Experiment gives SnSe (orthorhombic (GeS-type, Pnma)) an ionisation energy of 4.92 eV ((100) face, XPS secondary cut-off). We ran RPBE on the (001) surface of rock-salt SnSe (Fm-3m) (12.0 Å film) and found that its ionization potential is 4.22 eV.